{"formula": "Y₂Sc₅N₇", "sg": "R3̄m", "xc": "DFT-LDA", "volume [Å3/atom]": 12}
{"formula": "α-tin monoxide", "case": "-0.75% isotropic strain within the (001) plane", "experiment": "unstrained SnO (P4/nmm): volume = 17.46 Å³/atom (diffraction)", "xc": "r2SCAN+rVV10", "volume [Å3/atom]": 17}
{"formula": "Ni₂AlAs", "sg": "Pmc2₁", "case": "+1% isotropic strain within the (100) plane", "xc": "PW91", "volume [Å3/atom]": 14}
{"formula": "W₄PtSi₇", "sg": "Amm2", "case": "external pressure of 4 GPa", "xc": "GGA-PBEsol", "volume [Å3/atom]": 14}
{"formula": "Ga₂AlB₃N₆", "sg": "P3m1", "xc": "PBE+D3(BJ)", "volume [Å3/atom]": 10}
{"formula": "HfMoN₂", "sg": "P6̄m2", "xc": "SCAN", "volume [Å3/atom]": 11}
{"formula": "ZnTe (zinc telluride)", "sg": "P6₃mc", "case": "external pressure of 2 GPa", "experiment": "ZnTe (F-43m) at ambient pressure: volume = 28.08 Å³/atom (diffraction)", "xc": "GGA-PBEsol", "volume [Å3/atom]": 27}
{"formula": "ordered CuS₀.₇₅Se₀.₂₅", "sg": "P3m1", "xc": "GGA-PBE", "volume [Å3/atom]": 19}
{"formula": "WHfSi₂O₈", "sg": "Imm2", "case": "+2% isotropic strain within the (001) plane", "xc": "r²SCAN", "volume [Å3/atom]": 10}
{"formula": "Ba₂BiTaO₆", "sg": "Amm2", "xc": "MACE-MPA-0 (machine-learned potential)", "volume [Å3/atom]": 17}
{"formula": "TiWCr₂C₂", "sg": "P4mm", "xc": "SevenNet-0 (machine-learned potential)", "volume [Å3/atom]": 11}
{"formula": "AlB₃N₂P₂", "sg": "Cm", "xc": "GGA-PBEsol", "volume [Å3/atom]": 10}
{"formula": "InGaPAs", "sg": "R3m", "case": "-1% isotropic strain within the (0001) plane", "xc": "GGA-PBE", "volume [Å3/atom]": 25}
{"formula": "NaBCl4", "sg": "Cmcm", "xc": "PBE+D3(BJ)", "volume [Å3/atom]": 23}
{"formula": "SrPbTi2O6", "sg": "I-42m", "case": "+3% uniaxial strain along [001]", "xc": "SevenNet-l3i5+D3(BJ) (machine-learned potential)", "volume [Å3/atom]": 12}
{"formula": "GeSb2Se2Te2", "sg": "I-4m2", "xc": "GGA-PBE", "volume [Å3/atom]": 29}
{"formula": "cubic perovskite strontium cobaltite", "sg": "Pm3̄m", "case": "-2% isotropic strain within the (001) plane", "experiment": "unstrained SrCoO3 (Pm-3m): volume = 11.23 Å³/atom (diffraction)", "xc": "MACE-MPA-0 (machine-learned potential)", "volume [Å3/atom]": 12}
{"formula": "HfVSi2", "sg": "R-3m", "xc": "PET-OMat-S (machine-learned potential)", "volume [Å3/atom]": 16}
{"formula": "PbBr₂ (lead bromide)", "sg": "P4₂/mnm", "experiment": "PbBr2 (Pnma): volume = 30.32 Å³/atom (diffraction)", "xc": "SCAN", "volume [Å3/atom]": 38}
{"formula": "CoNi3B2", "sg": "Fmm2", "case": "+1% uniaxial strain along [001]", "xc": "GGA-PBEsol", "volume [Å3/atom]": 8}
{"formula": "TaNb₅N₆", "sg": "Imm2", "xc": "SevenNet-0 (machine-learned potential)", "volume [Å3/atom]": 11}
{"formula": "HfSiC2", "sg": "P3m1", "case": "P3m1 order with 38% unlike pairs", "xc": "MACE-MPA-0 (machine-learned potential)", "volume [Å3/atom]": 13}
{"formula": "La3Re2O10", "sg": "C2/m", "case": "-0.75% biaxial strain in the (001) plane", "experiment": "unstrained La3Re2O10 (C2/m): volume = 13.31 Å³/atom (diffraction)", "xc": "SevenNet-l3i5 (machine-learned potential)", "volume [Å3/atom]": 14}
{"formula": "LaYTa₂O₈", "sg": "P2", "case": "[001] axis strained uniaxially by +1.6%", "xc": "SevenNet-l3i5+D3(BJ) (machine-learned potential)", "volume [Å3/atom]": 13}
{"formula": "WC-type molybdenum phosphide", "case": "-1% isotropic strain within the (0001) plane", "experiment": "unstrained MoP (P-6m2): volume = 14.35 Å³/atom (diffraction)", "xc": "GGA-PBEsol", "volume [Å3/atom]": 14}
{"formula": "ordered W₀.₇₅Mo₀.₂₅", "sg": "P2/m", "case": "-0.8% isotropic strain within the (100) plane", "xc": "PET-OMAD-S (machine-learned potential)", "volume [Å3/atom]": 15}
{"formula": "MgSnO₂", "sg": "P4mm", "xc": "MACE-MPA-0+D3(BJ) (machine-learned potential)", "volume [Å3/atom]": 17}
{"formula": "WMo₂VTe₈", "sg": "Pmm2", "xc": "rev-vdW-DF2", "volume [Å3/atom]": 25}
{"formula": "TiVCo₂", "sg": "Pmm2", "case": "+2.4% isotropic strain within the (001) plane", "xc": "GGA-PBE", "volume [Å3/atom]": 13}
{"formula": "D03 triiron aluminide", "case": "external pressure of 2.5 GPa", "xc": "r²SCAN", "remark": "doubtful", "volume [Å3/atom]": 12}
{"formula": "PrFe₄Bi₁₂", "sg": "Immm", "xc": "GGA-PBE", "volume [Å3/atom]": 27}
{"formula": "MgZn₂O₃", "sg": "P3̄m1", "case": "external pressure of 9 GPa", "xc": "GGA-PBE", "volume [Å3/atom]": 10}